- TaCrSr2O6 in I4/m, no. 87: DFT (PBEsol) (remark: not the ground state) volume 12.1 Å^3/atom
- MnCo2Al in P4/mmm: r2SCAN meta-GGA formation energy from the elements -0.36 eV per atom [experimental value: MnCo2Al (alloy, Pm-3m): formation enthalpy -110.4 kJ/mol (298 K, high-temperature direct synthesis calorimetry)]
- B20 MnSi, biaxial ε∥ = +1%, (110) plane: r2SCAN meta-GGA N(E) within ~0.2 eV of EF 0.348 states/eV per atom, spin polarization near the Fermi level -15.05 %, maximum atom-resolved spin moment 2.230 Bohr magnetons [experimental value: unstrained MnSi (B20, P213): ordered moment 0.4 μB (for Mn, approximate, helical ordered state)]
- NiLaBaSbO6 in Cm, no. 8: mBJ maximum atom-resolved spin moment 1.802 Bohr magnetons
- Ag2Mn3 in I4/mmm, no. 139: HSE06 hybrid DFT net spin moment 2.64 Bohr magnetons per atom
- SnInAg in C2/m, no. 12: DFT-LDA calculated band gap 0.00 eV
- cubic ZnO2, uniaxial strain ε = +2% along [110]: HSE06 hybrid DFT absorption edge at α = 10 μm⁻¹ 4.760 eV, optical reflectivity at a wavelength of 589 nm 8.937 %, real refractive index (589 nm) 1.853, 589 nm extinction coefficient 0.000, real refractive index (193 nm) 2.018, 193 nm extinction coefficient 0.252
- NiAgCo2 in P4/mmm, no. 123: EAM (force field) (remark: without LO-TO splitting) highest Γ-point phonon frequency 259 1/cm
- Cu5NiCo4 in Cm, no. 8: DFT (PBEsol) N(E) within ~0.2 eV of EF 1.014 states/eV per atom, spin polarization near the Fermi level -63.15 %, maximum atom-resolved spin moment 1.577 Bohr magnetons
- BiMgBaF in P4/nmm, no. 129: r2SCAN meta-GGA CBM effective mass 0.34 m_e
- BiSF in P3m1, no. 156: r2SCAN+D3(BJ) absorption edge at α = 10 μm⁻¹ 2.854 eV, optical reflectivity at a wavelength of 589 nm 26.68 %, real refractive index (589 nm) 3.128, real refractive index (193 nm) 1.454, 193 nm extinction coefficient 2.476
- In2Au2S3Te in C2, no. 5: DFT-LDA (remark: doubtful: it includes the strain energy of another functional's geometry) formation energy from the elements -0.30 eV per atom
- CuLuSSe in C2/m, no. 12: HSE06 hybrid DFT formation energy from the elements -1.47 eV per atom
- Au2HgMg3 in P4/mmm, no. 123, in the unit cell of Mg3IrAu2: HSE06 hybrid DFT calculated band gap 0.00 eV
- NaBaHgBi in F-43m, +0.5% biaxial strain in the (111) plane: DFT (PBEsol) E_strained − E_unstrained 0.141 meV/atom, half-trace of the in-plane stress tensor (compression negative) 0.208 GPa
- BaKAs in P-62m, no. 189: PET-OMat-S (machine-learned potential) bulk modulus K 24 GPa
- Ag2Mn3Rh in Pm, no. 6: HSE06 hybrid DFT net spin moment 0.74 Bohr magnetons per atom
- TiHfTe4 in P2/m, no. 10: DFT-LDA N(E) within ~0.2 eV of EF 0.379 states/eV per atom
- Ni3Nb2Si4 in P-3m1, no. 164: OFR2 formation energy from the elements -0.29 eV per atom
- 2H-WS2 in P6_3/mmc, no. 194: HSE06+D3 volume 18.0 Å^3/atom [experimental value: volume 17.68 Å³/atom (diffraction)]
- Mg2Cd3Se5 in I-4m2: DFT (PBEsol) single-crystal elastic constant C33 59.41 GPa, single-crystal elastic constant C44 21.96 GPa, νH 0.362, longitudinal wave velocity of the polycrystalline aggregate 3.843 km/s, polycrystalline shear wave velocity 1.785 km/s, Debye temperature from elastic constants 198.8 K
- AgPt7 in R-3m: DFT (PBEsol) N(E) within ~0.2 eV of EF 1.548 states/eV per atom
- Mg2GeSe4 in Fd-3m, no. 227, (001) biaxial strain, ε∥ = +1.5%, ε⊥ = 0: DFT (PBEsol) E_strained − E_unstrained 3.933 meV/atom, half-trace of the in-plane stress tensor (compression negative) 1.829 GPa
- Ni3Cr5 in Cmmm, no. 65: DFT (PBEsol) formation energy from the elements 0.08 eV per atom